Calculated properties

Compound, Symmetry, Case, Functional, Result, lab value
Cu3Au-type VPt3, -, -, GGA-PBE, cell parameter a 3.919 Å; density 17.55 g/cm^3; mean nearest-neighbour distance 2.771 Å; separation of the closest pair of atoms 2.771 Å, a = 3.87 Å (diffraction)
ordered CdS0.5Se0.5, P3m1, -, HSE06@PBE, computed E_g (direct) 1.619 eV, -
Pt-Pb compound PtPb4, Ccce, "(001) surface plane, 6.7 Å film", GGA-PBEsol, WF 3.81 eV, -
cubic tantalum carbide(001) surface, -, 8.9 Å film, GGA-PBEsol, WF 3.81 eV, "work function 4.3 eV ((001) face, experiment quoted from Aizawa)"